magnesium aluminum boride (MgAl3B8) (Pmmm, No. 47), +1.2% biaxial strain in the (001) plane / r²SCAN / density of states within about 0.4 eV of the Fermi level 0.098 states/eV per atom / energy relative to the unstrained cell 3.915 meV/atom / mean in-plane stress, positive in tension 5.792 GPa
Ru3Sb (Pmmn) / MACE-MPA-0 (machine-learned potential) / volume 15.0 Å³ per atom
InGaN2 (P-4m2), +1% biaxial strain in the (001) plane / PET-OMAD-S (machine-learned potential) / volume 13.5 Å³ per atom
NiRu intermetallic (P4/mmm, No. 123), on the lattice of NiFe / r²SCAN / magnetic moment 0.00 μB per atom
silver lead bismuth iodide (Ag2PbBiI) (P3m1, No. 156) / DFT-LDA / formation energy -0.02 eV per atom
TiVCo2 (Pmm2), on the lattice of TiTaCo2 / GGA-PBE / mean distance to the nearest neighbour 2.543 Å / mean distance from the V site to its 14 nearest neighbours 2.801 Å
scandium aluminum gallium nitride (ScAlGa2N4) (R3m, No. 160) / GGA-PBE / static dielectric constant 52.4
tantalum oxide (Ta2O5) (P-1, No. 2), on the lattice of V2O5 / AM05 / theoretical band gap 3.20 eV; vs measured: unstrained Ta2O5 (phase not stated): band gap = 3.9 eV
indium gallium aluminum nitride (InGaAl6N8) (Pm, No. 6) / GGA-PBEsol / electron effective mass 0.27 electron masses
indium copper oxide (In3Cu5O4) (Cm, No. 8) / r²SCAN / shortest distance from Cu to its first shell of neighbours 1.786 Å / longest distance from Cu to its first shell of neighbours 1.877 Å
wurtzite LiCl, -0.8% biaxial strain in the (0001) plane / GGA-PBEsol / lattice constant a 3.851 Å / lattice constant c 6.223 Å / density 1.762 g/cm³ / mean distance to the nearest neighbour 2.348 Å / shortest distance from Li to its first shell of neighbours 2.348 Å / longest distance from Li to its first shell of neighbours 2.357 Å; vs measured: LiCl (P63mc): a = 3.852, c = 6.118 Å (film, 223 K, powder X-ray diffraction); unstrained LiCl (Fm-3m): density = 2.07 g/cm³ (theoretical density)
cadmium mercury zinc sulfide (CdHgZn2S4) (P3m1, No. 156) / GGA-PBE / lowest optical phonon at the zone centre (negative if imaginary) 25.37 cm⁻¹
potassium sodium silver oxide (KNa2AgO2) (I4mm, No. 107) / MACE-MPA-0 (machine-learned potential) (remark: without LO-TO splitting) / highest zone-center phonon 484 cm⁻¹
Al3As2Sb (P3m1, No. 156) / GGA-PBE (remark: without LO-TO splitting) / highest zone-center phonon 359 cm⁻¹
WSSe (P-6m2, No. 187) / HSE06@PBE / theoretical smallest direct gap 1.528 eV; vs measured: WSSe (alloy, P63/mmc): optical gap = 1.77 eV (1 layer, micro-photoluminescence peak)
MgGeN2 (P2_1/c, No. 14), +1% biaxial strain in the (010) plane / GGA-PBEsol / theoretical band gap 2.31 eV; vs measured: MgGeN2 (Pna21): band gap = 4.28 eV (film, optical transmittance)
lithium gold copper antimonide (Li4AuCuSb2) (R3m, No. 160), +1% biaxial strain in the (0001) plane / GGA-PBEsol / strain normal to the (0001) plane -0.305 %
magnesium zinc oxide (MgZnO2) (R-3m, No. 166), -2.25% uniaxial strain along [0001] / rigid-ion Morse (force field) / volume 9.2 Å³ per atom
rhenium technetium oxide (ReTcO6) (P4/mmm, No. 123) / PET-OMat-S (machine-learned potential) (remark: without LO-TO splitting) / highest zone-center phonon 848 cm⁻¹
indium selenide (In6Se) (R-3m, No. 166) / r2SCAN+rVV10 (remark: doubtful: it includes the strain energy of another functional's geometry) / formation energy -0.04 eV per atom
ZrH2 (I4/mmm), on the lattice of TiH2 / DFT-LDA / theoretical band gap 0.00 eV
MgO (Fm-3m) / GW (G0W0@PBE) / theoretical smallest direct gap 7.203 eV; vs measured: band gap = 7.83 eV (rock salt)
manganese gallium phosphide (Mn3GaP) (Pm-3m, No. 221) / GGA-PBEsol (remark: not the ground state; doubtful: it includes the strain energy of another functional's geometry) / formation energy 0.34 eV per atom
NbNi9Ga2 intermetallic (P4/mmm, No. 123), -2% biaxial strain in the (001) plane / GGA-PBEsol / theoretical band gap 0.00 eV